- ruthenium dioxide in #136, (100) surface, 11.2 Å thick film: r2SCAN calculated VBM–CBM gap 0.00 eV [experiment: bulk RuO2 (P42/mnm): band gap 0 eV (a metal, no gap)]